{"compound": "LaLuAl2O6", "space_group": "P-3m1", "system": "at 6 GPa", "method": "r2SCAN", "V/N [Å³ per atom]": 12.0}
{"compound": "O4TiZr", "space_group": "I-4m2", "method": "LDA", "V/N [Å³ per atom]": 12.5}
{"compound": "CFe4SnZr2", "space_group": "P4/mmm", "method": "PET-MAD-S 1.6 (machine-learned potential)", "V/N [Å³ per atom]": 13.1}
{"compound": "InP", "space_group": "P63mc", "system": "under an applied pressure of 10 GPa", "method": "MACE-MPA-0 (machine-learned potential)", "V/N [Å³ per atom]": 23.6, "measured": "InP (F-43m) at ambient pressure: volume 25.41 Å³/atom (diffraction)"}
{"compound": "Mo2Te8VW", "space_group": "Pmm2", "method": "LDA", "V/N [Å³ per atom]": 23.3}
{"compound": "C3MoTa2", "space_group": "P-3m1", "method": "PBEsol", "V/N [Å³ per atom]": 10.7}
{"compound": "GaInO3", "space_group": "R3c", "method": "r2SCAN", "V/N [Å³ per atom]": 11.0, "measured": "GaInO3 (P63/mmc): volume 11.42 Å³/atom (diffraction)"}
{"compound": "Co2NiSi2V", "space_group": "Pmn21", "system": "under an applied pressure of 4 GPa", "method": "PBE", "V/N [Å³ per atom]": 11.5}
{"compound": "SiZr", "space_group": "Cmmm", "method": "optB88-vdW", "V/N [Å³ per atom]": 18.6, "measured": "SiZr (Cmcm): volume 17.49 Å³/atom (diffraction)"}
{"compound": "Ge2PbS5Si", "space_group": "Cm", "method": "PET-OMat-S (machine-learned potential)", "V/N [Å³ per atom]": 23.0}
{"compound": "AlInN2Ti4", "space_group": "P-6m2", "system": "(11-20) in-plane biaxial strain of -1.2%", "method": "PET-OMAD-S (machine-learned potential)", "V/N [Å³ per atom]": 13.2}
{"compound": "O2SnZn", "space_group": "P4mm", "method": "LDA", "V/N [Å³ per atom]": 15.7}
{"compound": "AlGa2InSb4", "space_group": "P-4m2", "system": "(100) in-plane biaxial strain of -1%", "method": "AM05", "V/N [Å³ per atom]": 30.3}
{"compound": "K2PtCl6-type Cl6Rb2W", "method": "PET-MAD-S 1.6 (machine-learned potential)", "V/N [Å³ per atom]": 27.0, "measured": "volume 27.42 Å³/atom (293 K, diffraction)"}
{"compound": "α-HO2Sc", "method": "MACE-MPA-0 (machine-learned potential)", "V/N [Å³ per atom]": 10.0}
{"compound": "CoFe3Ni2", "space_group": "P3m1", "method": "PET-OMat-S (machine-learned potential)", "V/N [Å³ per atom]": 11.3}
{"compound": "MgO8Sc4Zn", "space_group": "F-43m", "method": "rigid-ion Morse (force field)", "V/N [Å³ per atom]": 11.9}
{"compound": "Ga2Nb", "space_group": "P6222", "method": "PET-MAD-S 1.6 (machine-learned potential)", "V/N [Å³ per atom]": 16.5}
{"compound": "rock-salt ClK", "space_group": "Fm-3m", "method": "PBE", "V/N [Å³ per atom]": 32.5, "measured": "volume 30.94 Å³/atom (diffraction)"}
{"compound": "BaNbO6PbZr", "space_group": "P4mm", "method": "PBE", "V/N [Å³ per atom]": 14.4}
{"compound": "C3HfTaW", "space_group": "I4mm", "method": "PBE", "V/N [Å³ per atom]": 11.3}
{"compound": "Al5As2P3", "space_group": "R3m", "system": "(0001) in-plane biaxial strain of +4.5%", "method": "GFN1-xTB (tight binding)", "V/N [Å³ per atom]": 22.9}
{"compound": "GePb", "space_group": "P63/mmc", "system": "under an applied pressure of 4.5 GPa", "method": "PBE", "V/N [Å³ per atom]": 25.1}
{"compound": "AlCoN2Ti4", "space_group": "P-6m2", "system": "uniaxial strain ε = -3% along [0001]", "method": "r2SCAN", "V/N [Å³ per atom]": 12.1}